Q: What does rev-vdW-DF2 give for Ge<sub>2</sub>Sb<sub>2</sub>S<sub>2</sub>Te<sub>3</sub> [Cm]?
A: The V/N is 27.6 Å³/atom.

Task: estimate the PET-MAD-S 1.6 (machine-learned potential) result for Hf<sub>2</sub>ZrPt<sub>3</sub>Al<sub>3</sub> [Amm2] (remark: doubtful: it relaxed to a cell whose proportions differ from the given one's by over 8%).
Answer: V/N 17.5 Å³/atom

Q: What does DFT-HSE06 give for Ag<sub>2</sub>HfS<sub>2</sub>Se [C2/m]?
A: The V/N is 23.2 Å³/atom.

Q: What does SG4 give for KNa<sub>2</sub>Au<sub>3</sub>P<sub>2</sub> [R-3m]?
A: The V/N is 22.6 Å³/atom.

Q: What does MACE-MPA-0 (machine-learned potential) give for PrLiIn5 [P4/mmm]?
A: The V/N is 25.1 Å³/atom.

Q: What does DFT-r2SCAN give for Ca4Pd2CuAgP4 [Imm2]?
A: The V/N is 19.8 Å³/atom.

Q: What does DFT-PBEsol give for Hf<sub>2</sub>ZrCo<sub>3</sub> [P4/mmm]?
A: The V/N is 15.2 Å³/atom.

Experimentally, AgInTe2 (I-42d) has a volume of 33.02 Å³/atom (diffraction).
Q: What does SOGGA give for chalcopyrite AgInTe<sub>2</sub>?
A: The V/N is 32.6 Å³/atom.

Q: What does PET-OMat-S (machine-learned potential) give for CoPtB<sub>2</sub> [C2/m]?
A: The V/N is 9.4 Å³/atom.

Task: estimate the DFT-PBEsol result for Sr<sub>3</sub>AsP [P3m1].
Answer: V/N 30.7 Å³/atom

In experiments on RbAu3Se2 (P-3m1), the volume is 28.17 Å³/atom (diffraction).
Task: estimate the DFT-PBEsol result for RbAu<sub>3</sub>Se<sub>2</sub> [P-3m1].
Answer: V/N 28.0 Å³/atom

Task: estimate the MACE-MPA-0 (machine-learned potential) result for Cr<sub>2</sub>Mn [P-3m1].
Answer: V/N 11.6 Å³/atom

Task: estimate the r2SCAN+D3(BJ) result for Zr<sub>2</sub>TiS<sub>4</sub>Se<sub>2</sub> [Cm].
Answer: V/N 22.5 Å³/atom

Task: estimate the DFT-PBEsol result for Pt<sub>3</sub>Ag<sub>5</sub> [P4/mmm].
Answer: V/N 15.9 Å³/atom

Task: estimate the PET-MAD-S 1.6+D3(BJ) (machine-learned potential) result for MgTa2Se3S [Pmn21].
Answer: V/N 19.7 Å³/atom

Q: What does DFT-PBEsol give for HgZn4Se2Te3 [R3m]?
A: The V/N is 26.9 Å³/atom.

Q: What does B3PW91 give for ZnGa<sub>2</sub>Se<sub>4</sub> [Fd-3m]?
A: The V/N is 22.1 Å³/atom.

Task: estimate the MACE-MPA-0+D3(BJ) (machine-learned potential) result for Ca<sub>2</sub>MgHg<sub>3</sub>O<sub>6</sub> [C2/m].
Answer: V/N 16.0 Å³/atom

Q: What does PET-MAD-S 1.6 (machine-learned potential) give for HfTiAuN [Cmcm]?
A: The V/N is 14.3 Å³/atom.

Q: What does PET-OMat-S (machine-learned potential) give for RhPt<sub>2</sub>Zn<sub>3</sub> [P4/mmm]?
A: The V/N is 14.3 Å³/atom.

Task: estimate the DFT-PBEsol result for Cs<sub>3</sub>RbRhO<sub>4</sub> [Cm].
Answer: V/N 23.0 Å³/atom

Task: estimate the DFT-PBEsol result for Mg<sub>4</sub>Rh<sub>2</sub>SnGe [P-6m2].
Answer: V/N 18.1 Å³/atom

Q: What does optPBE-vdW give for SrAgIn<sub>2</sub> [R-3m]?
A: The V/N is 29.3 Å³/atom.

Task: estimate the DFT-r2SCAN result for Ag12Al5Ga [P-62m].
Answer: V/N 16.5 Å³/atom

Q: What does DFT-HSE06 give for HgAl<sub>2</sub>SnO<sub>6</sub> [R-3]?
A: The V/N is 12.5 Å³/atom.

Task: estimate the DFT-r2SCAN result for K<sub>3</sub>Rb<sub>2</sub>AuO<sub>2</sub>Te [P-4m2].
Answer: V/N 31.5 Å³/atom

Q: What does DFT-PBEsol give for AuGaTe<sub>3</sub> [P-1]?
A: The V/N is 28.8 Å³/atom.

Experiment gives K2OsBr6 (Fm-3m) a volume of 30.35 Å³/atom (diffraction).
Q: What does DFT-HSE06 give for K<sub>2</sub>OsBr<sub>6</sub> [C2/m]?
A: The V/N is 32.6 Å³/atom.

Q: What does DFT-PBEsol give for CsRbZn<sub>2</sub>P<sub>2</sub> [P-3m1]?
A: The V/N is 26.4 Å³/atom.

Q: What does PET-OMAD-S (machine-learned potential) give for Au<sub>5</sub>Cu<sub>6</sub>Zn [Immm]?
A: The V/N is 13.9 Å³/atom.

Q: What does WC give for BaSrZn<sub>2</sub>O<sub>4</sub> [Amm2]?
A: The V/N is 14.5 Å³/atom.

Q: What does DFT-r2SCAN give for MgCo<sub>2</sub>AsP [Fmm2]?
A: The V/N is 13.6 Å³/atom.